{"formula": "Sr3Mg2Cu2As4", "sg": "P-3m1", "xc": "PET-OMat-S+D3(BJ) (machine-learned potential)", "lowest zone-centre optic mode frequency (negative when imaginary) [cm⁻¹]": 56.74}
{"formula": "Mo₂RhCo", "sg": "P4/mmm", "xc": "OFR2", "formation energy from the elements [eV per atom]": -0.06}
{"formula": "VCu₂", "sg": "Immm", "xc": "PBEsol", "density of states within about 0.2 eV of the Fermi energy [states/eV per atom]": 0.692, "mean carrier speed at the Fermi energy [10⁵ m/s]": 2.702, "G_VRH [GPa]": 49.92, "E_VRH [GPa]": 137.5, "ν_VRH": 0.377, "polycrystalline longitudinal sound velocity [km/s]": 5.509}
{"formula": "L12 TiCo3", "sg": "Pm-3m", "case": "+1.5% uniaxial strain along [111]", "xc": "TASK", "remark": "doubtful", "density of states within about 0.2 eV of the Fermi energy [states/eV per atom]": 0.790, "mean carrier speed at the Fermi energy [10⁵ m/s]": 2.913, "spin polarisation of the electronic states near the Fermi level [%]": -91.26, "maximum spin magnetic moment on a single atom [Bohr magnetons]": 1.288}
{"formula": "Cd₂In₂O₅", "sg": "R3m", "xc": "HSE06", "atomic volume [A^3/atom]": 14.7}
{"formula": "MnCo", "sg": "Pm3̄m", "case": "+3% uniaxial strain along [001]", "xc": "MEAM (force field)", "energy relative to the unstrained structure [meV per atom]": -0.106, "uniaxial stress (tension positive) [GPa]": -0.267}
{"formula": "Fe₅Ga₃", "sg": "Cmmm", "xc": "PBEsol", "net magnetization [μB per atom]": 0.96}
{"formula": "Y₄NO₃", "sg": "Pm3̄m", "xc": "HSE06", "B0 [GPa]": 168}
{"formula": "B2 TiRu", "sg": "Pm-3m", "case": "-0.5% uniaxial strain along [111]", "xc": "TPSS", "density of states within about 0.2 eV of the Fermi energy [states/eV per atom]": 0.263, "mean carrier speed at the Fermi energy [10⁵ m/s]": 6.846, "energy relative to the unstrained structure [meV per atom]": 0.386, "uniaxial stress (tension positive) [GPa]": -1.285}
{"formula": "C₆HF₅O", "sg": "Cc", "case": "-3% uniaxial strain along [100], other dimensions held", "xc": "PBEsol0", "computed lowest direct bandgap [eV]": 5.005}
{"formula": "full-Heusler MnCo₂Si", "case": "+0.8% biaxial strain in the (001) plane", "xc": "PET-OMat-S (machine-learned potential)", "atomic volume [A^3/atom]": 11.2, "measured": "unstrained MnCo2Si (Fm-3m): volume 11.09 Å³/atom (diffraction)"}
{"formula": "Ca4Zn2N2BiSb", "sg": "P4/mmm", "case": "P4/mmm order with 0% unlike pairs", "xc": "PBEsol", "density of states within about 0.4 eV of the Fermi energy [states/eV per atom]": 0.121, "relative energy E_rel (reference: I4/mmm ordering) [meV per atom]": -1.729}